r2SCAN+rVV10 gives Vac$_\text{Ni}^{×}$ in TaNiSi [P$\bar{6}$2m, hexagonal] (27-atom cell, μ$_i$ = μ$_i$(pure element)) a defect formation energy of 2.26 eV. HSE06 predicts that Co$_\text{Ni}$ in PtPdNi$_2$Si$_2$ [P4mm, tetragonal] (1-in-8 replacement) has a density of states within about 0.4 eV of the Fermi level of 0.113 states/eV per atom. AM05 predicts that Li$_\text{Ir}$ in CsCl-type IrAl (1-in-16 replacement) has a density of states within about 0.4 eV of the Fermi level of 0.191 states/eV per atom. HSE06 predicts that a (110)-cut slab of SrCaMgP$_2$ (ca. 8 Å thick, in the ordered crystal's own setting, outermost Ca sites occupied by Hg) has a theoretical smallest direct gap of 1.502 eV. PET-OMat-S (machine-learned potential) gives SrNi$_4$P$_2$ [Cmmm, orthorhombic] a volume of 15.1 Å³/atom. MACE-MPA-0 (machine-learned potential) gives V4NiPd2 [Cmmm] a shear modulus (Hill average) of 72.15 GPa, a Young's modulus (Hill average) of 189.2 GPa, a highest zone-centre vibration of the computed cell of 346.3 cm⁻¹, an energy of mixing from V4Ni3 and V4Pd3 in the P6/mmm structure of 9.69 meV/atom, a Poisson's ratio (Hill average) of 0.311 and a longitudinal speed of sound in a polycrystal of 5.666 km/s. r2SCAN+D3(BJ) gives ordered In$_{0.5}$Ga$_{0.5}$Se [Pmm2, orthorhombic] an energy of formation of -0.65 eV/atom. HSE06 predicts that the (010) surface of In5N2As2Sb [Cm] (4.0 Å film) (remark: doubtful: it includes the strain energy of another functional's geometry) has a surface energy of 0.32 J/m2. HSE06 predicts that Mn$_\text{Sn}$ in alpha-PbO2-type SnO$_2$ (12.5% Mn doping) has a theoretical widest gap near the Fermi level of 3.442 eV, a theoretical gap between filled and empty levels of 3.442 eV, a net spin moment of the cell of 3 μB and a largest spin moment on one atom of 2.810 μB. As measured, SnO2 (Pbcn) has a band gap of 3.74 eV (film, optical transmission). r2SCAN+rVV10 gives Zr$_\text{Ta}$ (site 1 of 2) in TaNbAsP [Pc, monoclinic] (1-in-8 replacement) a theoretical gap between filled and empty levels of 0.000 eV. r2SCAN gives LuTaO4 [C2/m] a mean electron mass of 1.05 m_e. PBEsol gives Vac$_\text{Rh}^{×}$ (4-fold site) in YRh$_6$Si$_4$ [P$\bar{6}$m2, hexagonal] (33-atom cell, μ$_i$ = μ$_i$(pure element)) a defect formation energy of 2.16 eV. SevenNet-l3i5 (machine-learned potential) predicts that the (10-10) surface of Ti3TaNb2Ru6 [P-3m1] (11.4 Å film) has a surface energy of 1.54 J/m2. HISS predicts that Pt$_\text{i}^{×}$ in Pt$_5$B$_2$ [P$\bar{1}$, triclinic] (28-atom supercell) has a density of states within about 0.4 eV of the Fermi level of 0.306 states/eV per atom. r2SCAN predicts that the (11-20) surface of Hf2VCN2 [P3m1] (7.9 Å film) has a surface energy of 2.95 J/m2. PBEsol predicts that Te$_\text{I}$ in Mo$_3$S$_3$I [R$\bar{3}$, rhombohedral] (1-in-4 replacement) has a substitution energy of 0.70 eV. r2SCAN predicts that Pt$_\text{Ru}$ (4-fold site) in MgRu$_6$As$_4$ [P$\bar{6}$m2, hexagonal] (1-in-18 replacement) has a lattice constant a of 7.219 Å, a lattice constant c of 3.690 Å, a mean distance from the doped site to its 4 nearest neighbours of 2.541 Å and a change in volume per atom of 0.521 %. HSE06 gives a neutral Pt-on-W antisite (next to 8 Pt and 4 W) in WPt [Amm2] (36-atom cell, Pt-rich) (remark: doubtful: it includes the strain energy of another functional's geometry) a defect formation energy of 0.35 eV. WC predicts that Sn$_\text{As}$ in thortveitite-type Ca$_2$As$_2$O$_7$ [C2/m, monoclinic] (1-in-6 replacement) (remark: doubtful: it includes the strain energy of another functional's geometry) has a substitution energy of 1.51 eV. PBEsol gives Sn substituting for In in Pd3Cu3In2 [Pmmm] (1 in 8) a density of states within about 0.4 eV of the Fermi level of 0.332 states/eV per atom. r2SCAN-L gives S$_\text{O}$ (next to 2 Ir and 1 Ni) in IrNiO$_4$ [I4$_1$md, tetragonal] (1-in-16 replacement) a density of states within about 0.4 eV of the Fermi level of 0.519 states/eV per atom, a spin polarisation near the Fermi level of 14.58 %, a net spin moment of the cell of 4.304 μB and a largest spin moment on one atom of 1.202 μB. PBEsol gives Ga$_\text{Ge}$ (next to 2 Ni and 1 Pt) in Zr$_2$PtNiGe$_4$ [Pm, monoclinic] (1-in-16 replacement) a substitution energy of -0.10 eV. r2SCAN gives Cl$_\text{O}$ in LaTiO$_3$ [R$\bar{3}$c, rhombohedral] (1-in-18 replacement) a substitution energy of 4.59 eV. HSE06 predicts that Ta$_3$V$_2$Mo$_3$ [Immm, orthorhombic] (remark: doubtful: it includes the strain energy of another functional's geometry) has an energy of formation of -0.16 eV/atom.